Computed values

Compound & Space group & System & Functional & Result & measured \\
\hline
delafossite CuInO2 & R-3m & +2.25% biaxial strain in the (0001) plane, other dimensions held & r2SCAN & lowest Γ-point phonon frequency excluding acoustic modes (imaginary reported as negative) 126.9 1/cm & - \\
AlWB$_3$ & Cm, no. 8 & - & r2SCAN & computed band gap 0.00 eV & - \\
t-Te & - & - & PET-OMat-S (machine-learned potential) & C$_{44}$ 22.76 GPa; polycrystalline Poisson's ratio ν (Hill average) 0.295; longitudinal wave velocity of the polycrystalline aggregate 2.570 km s⁻¹; polycrystalline transverse sound velocity 1.385 km s⁻¹; Debye temperature Θ$_D$ from the average sound velocity 140.5 K & C44 30.94 GPa (trigonal, single crystal, 298 K), Poisson's ratio 0.33 (hexagonal), longitudinal speed of sound 2610 m/s, or 2.61 km/s, transverse speed of sound 1.41 km/s (polycrystal, 98% dense, ultrasonic pulse-echo), Debye temperature 153 K (low temperature limit) \\
RbCuAlN2 & P-4m2 & +1% biaxial strain in the (001) plane & LDA & magnetic moment 0.15 μB/atom & - \\